Relaxed structures from a DFT study of interstitial Au in Sc2O3 (Ia-3)

They can include metastable forms and reference structures, such as a clean host or a free molecule. Learned potentials proposed many of the starting structures, and made any amorphous part.

A periodic cell (AuO48Sc32, net moment 1 μB), relaxed in DD-RSH-CAM with forces of up to 0.11 eV/Å left:
81
Lattice="0 0 -9.8336 0 9.8336 0 9.8336 0 0" pbc="T T T"
Sc 2.466 2.79 -9.829
Sc 0.065 4.932 -9.82
Sc 0.021 9.781 -9.827
Sc 4.903 9.77 -9.82
Sc 7.546 2.042 -9.55
O 3.534 1.266 -8.879
O 1.428 6.208 -8.874
O 8.461 8.521 -8.873
O 6.351 3.585 -8.823
O 5.877 6.262 -8.582
O 0.998 3.528 -8.509
O 3.666 3.959 -8.488
O 3.96 8.407 -8.543
O 1.307 8.86 -8.458
O 6.245 0.906 -8.429
O 9.012 1.29 -8.43
O 8.57 5.873 -8.449
Sc 4.922 2.445 -7.73
Sc 0.023 7.364 -7.715
Sc 2.148 4.914 -7.401
Sc 7.046 4.923 -7.38
Sc 2.8 9.813 -7.389
Sc 7.765 9.791 -7.326
Sc 4.921 7.348 -7.063
Sc 0.031 2.47 -6.99
O 1.289 0.932 -6.296
O 8.558 3.974 -6.296
O 3.627 5.876 -6.342
O 6.213 8.885 -6.322
O 3.957 1.374 -6.23
O 5.85 3.528 -6.24
O 0.975 6.294 -6.222
O 8.903 8.456 -6.203
O 1.404 3.621 -5.865
O 6.306 6.242 -5.912
O 3.542 8.529 -5.892
O 8.447 1.31 -5.822
Sc 2.41 2.071 -4.958
Sc 4.904 4.931 -4.98
Sc 4.911 9.815 -4.97
Sc 9.813 0.023 -4.896
Sc 7.356 2.867 -4.924
Sc 0.053 4.924 -4.936
Sc 2.472 7.037 -4.938
Sc 7.365 7.762 -4.946
O 8.545 6.321 -4.095
O 6.199 1.345 -4.035
O 3.511 3.591 -4.014
O 1.379 8.548 -3.984
O 6.335 4.278 -3.781
O 3.963 6.301 -3.652
O 3.514 0.823 -3.627
O 0.905 1.387 -3.607
O 8.953 3.636 -3.571
O 5.861 8.456 -3.641
O 1.314 5.879 -3.544
O 8.526 8.929 -3.53
Sc 4.635 2.292 -2.88
Sc 0.042 7.424 -2.846
Sc 7.795 5.201 -2.627
Sc 2.815 4.912 -2.473
Sc 2.075 9.806 -2.446
Sc 6.968 9.826 -2.437
Sc 4.913 7.369 -2.129
Sc 0.008 2.48 -2.049
Au 6.751 3.083 -1.831
O 5.552 1.133 -1.421
O 1.324 3.986 -1.39
O 6.25 5.926 -1.433
O 3.594 8.837 -1.389
O 8.49 0.881 -1.28
O 3.909 3.485 -1.333
O 8.93 6.323 -1.326
O 0.95 8.43 -1.296
O 3.572 6.169 -0.959
O 1.38 1.277 -0.942
O 6.306 8.511 -0.932
O 8.7 3.499 -0.636
Sc 4.986 4.849 -0.069
Sc 7.39 7.02 -0.005
Sc 2.487 7.688 -0.003

A periodic cell (AuO48Sc32, charge +2, atomic moments summing to 0.9 μB), relaxed in r2SCAN with forces of up to 0.28 eV/Å left:
81
Lattice="0 0 -9.8336 0 9.8336 0 9.8336 0 0" pbc="T T T"
Sc 2.467 2.803 -9.831
Sc 7.258 6.873 -9.755
Au 0.515 0.533 -8.915
O 3.562 1.257 -8.93
O 6.28 3.621 -8.919
O 1.399 6.176 -8.921
O 8.403 8.494 -8.88
O 4.082 8.417 -8.577
O 6.219 0.929 -8.477
O 8.726 1.69 -8.529
O 0.933 3.535 -8.549
O 3.621 3.942 -8.451
O 5.799 6.227 -8.515
O 8.534 5.812 -8.441
O 1.476 8.68 -8.345
Sc 4.924 2.444 -7.745
Sc 9.828 7.306 -7.701
Sc 7.705 0.015 -7.358
Sc 2.123 4.904 -7.399
Sc 7.012 4.871 -7.368
Sc 2.927 9.805 -7.372
Sc 9.83 2.532 -6.967
Sc 4.944 7.35 -7.02
O 1.293 0.894 -6.341
O 8.542 3.99 -6.291
O 3.648 5.833 -6.332
O 6.232 8.892 -6.328
O 3.987 1.382 -6.222
O 5.862 3.508 -6.22
O 0.947 6.281 -6.218
O 8.902 8.429 -6.172
O 1.409 3.611 -5.864
O 3.565 8.516 -5.876
O 8.454 1.281 -5.841
O 6.34 6.197 -5.849
Sc 2.507 6.991 -4.969
Sc 4.902 9.821 -4.96
Sc 2.468 2.089 -4.93
Sc 7.377 2.823 -4.922
Sc 0.022 4.874 -4.936
Sc 4.925 4.9 -4.938
Sc 7.383 7.698 -4.923
Sc 0.021 9.824 -4.913
O 6.253 1.323 -4.071
O 3.528 3.613 -4.01
O 8.482 6.185 -4.008
O 1.426 8.511 -4.032
O 5.859 8.443 -3.667
O 0.956 1.37 -3.624
O 8.903 3.511 -3.636
O 1.354 5.773 -3.592
O 4.012 6.295 -3.642
O 3.629 0.912 -3.549
O 6.214 3.988 -3.526
O 8.596 8.859 -3.314
Sc 0.122 7.233 -2.958
Sc 4.88 2.473 -2.85
Sc 6.889 0.088 -2.608
Sc 2.832 4.881 -2.472
Sc 7.72 4.933 -2.488
Sc 2.142 9.793 -2.485
Sc 9.823 2.462 -2.119
Sc 4.951 7.337 -2.148
O 8.448 0.981 -1.485
O 5.798 1.38 -1.351
O 1.288 3.967 -1.404
O 6.196 5.824 -1.382
O 1 8.341 -1.372
O 3.698 8.857 -1.425
O 3.964 3.497 -1.305
O 8.871 6.516 -1.277
O 1.411 1.267 -0.966
O 8.431 3.688 -0.981
O 3.54 6.177 -0.97
O 6.55 8.557 -0.99
Sc 8.964 8.953 -0.953
Sc 7.302 2.173 -0.086
Sc 0.018 4.917 -0.008
Sc 4.876 4.872 -0.009
Sc 2.524 7.682 -0.033
Sc 4.958 9.815 -0.019

A periodic cell (AuO48Sc32, atomic moments summing to 0.9 μB), relaxed in r2SCAN with forces of up to 0.12 eV/Å left:
81
Lattice="0 0 -9.8336 0 9.8336 0 9.8336 0 0" pbc="T T T"
Sc 7.35 2.155 -9.824
Sc 4.839 4.997 -9.755
O 1.163 6.306 -9.187
O 3.514 1.312 -8.905
O 6.269 3.671 -8.88
O 8.447 8.561 -8.895
O 8.883 1.413 -8.544
O 0.89 3.491 -8.53
O 5.922 6.355 -8.498
O 1.33 8.958 -8.534
O 6.23 0.989 -8.436
O 3.581 3.913 -8.4
O 8.523 5.847 -8.431
O 4.273 8.676 -8.445
Au 3.084 6.755 -7.996
Sc 0 7.36 -7.775
Sc 4.919 2.465 -7.706
Sc 2.858 0.003 -7.392
Sc 7.754 0.027 -7.387
Sc 7.025 4.916 -7.359
Sc 2.016 4.651 -7.238
Sc 9.792 2.409 -6.993
Sc 5.183 7.517 -6.936
O 1.303 0.906 -6.315
O 8.53 3.957 -6.303
O 3.977 1.388 -6.19
O 5.865 3.52 -6.178
O 0.876 6.219 -6.247
O 8.928 8.435 -6.22
O 6.306 9.017 -6.217
O 3.525 5.56 -6.075
O 8.445 1.281 -5.84
O 6.34 6.224 -5.808
O 3.616 8.505 -5.792
O 1.299 3.527 -5.736
Sc 4.922 0.024 -4.864
Sc 2.471 2.082 -4.889
Sc 7.362 2.797 -4.897
Sc 9.78 4.912 -4.896
Sc 2.473 6.976 -4.914
Sc 7.426 7.759 -4.875
Sc 0.023 9.811 -4.942
Sc 4.942 4.902 -4.846
O 8.419 6.208 -3.967
O 1.398 8.533 -4.012
O 6.304 1.303 -3.944
O 3.519 3.605 -3.928
O 0.922 1.388 -3.637
O 8.861 3.53 -3.618
O 3.988 6.319 -3.606
O 5.878 8.451 -3.616
O 3.627 0.953 -3.502
O 6.201 3.955 -3.475
O 1.273 5.855 -3.53
O 8.554 8.914 -3.531
Sc 4.91 2.486 -2.765
Sc 9.805 7.363 -2.838
Sc 2.077 0.042 -2.509
Sc 2.788 4.914 -2.452
Sc 7.038 0.022 -2.447
Sc 7.681 4.927 -2.434
Sc 9.811 2.473 -2.124
Sc 4.921 7.393 -2.11
O 8.532 0.975 -1.387
O 1.259 3.968 -1.399
O 6.164 5.872 -1.353
O 0.82 8.535 -1.392
O 3.613 8.945 -1.425
O 5.88 1.444 -1.284
O 8.847 6.314 -1.314
O 3.965 3.566 -1.247
O 1.384 1.304 -0.963
O 8.392 3.634 -0.963
O 3.483 6.254 -1.006
O 6.315 8.575 -0.949
Sc 2.319 7.816 -0.269
Sc 4.932 0.072 -0.025
Sc 9.812 0.053 -0.007
Sc 2.441 2.81 -0.004
Sc 9.764 4.893 -0.015
Sc 7.371 7.045 -0.005
